Calculated properties

DFT-r2SCAN run on PtCuBe₂ in Fm3̄m finished: enthalpy of formation = -0.48 eV per atom
DFT-r2SCAN run on ThZnAsN in P4/nmm finished: enthalpy of formation = -1.32 eV per atom
HSEsol run on Sr₃PbO₄ in R3m finished: enthalpy of formation = -2.40 eV per atom
DFT-r2SCAN run on Y₂SiO₄S in Pbcm finished: enthalpy of formation = -3.34 eV per atom
r2SCAN+U run on VSi₂O₆ in P1̄ finished: enthalpy of formation = -2.84 eV per atom
DFT-r2SCAN run on FeNi3Si2P10 in P-1 finished: enthalpy of formation = -0.34 eV per atom
r2SCAN+rVV10 run on Tl₃GaTe₄ in I4̄2m finished: enthalpy of formation = -0.35 eV per atom
HSEsol run on Mg₂₆AlSbSe₂₆ in F4̄3m finished: enthalpy of formation = -1.33 eV per atom
DFT-r2SCAN run on filled skutterudite Co₄SnSb₁₂ finished: enthalpy of formation = -0.05 eV per atom
HSEsol run on LiGdHg16Be2Se20 in P-4 finished: enthalpy of formation = -0.49 eV per atom
r2SCAN+rVV10 run on AgIn₅Se₈ in Pmma finished: enthalpy of formation = -0.64 eV per atom
r2SCANh run on Cu₁₄Hg₃Si₇Se₂₄ in P1 finished: enthalpy of formation = -0.36 eV per atom
vdW-DF3-opt2 run on Bi₂Se₃ in P6₃mc finished: enthalpy of formation = -0.38 eV per atom; vs measured: Bi2Se3 (R-3m): formation enthalpy -139.6 kJ/mol (powder, 298 K, EMF of concentration cells)
r2SCAN+rVV10 run on ordered Rb₂Se₀.₅S₂.₅ in Pmc2₁ finished: enthalpy of formation = -0.98 eV per atom
DFT-r2SCAN run on CaIr2Be2 in I4/mmm finished: enthalpy of formation = -0.39 eV per atom
DFT-PBEsol run on Mg₁₃Cd₄Al₁₂ in I4̄3m finished: enthalpy of formation = 0.01 eV per atom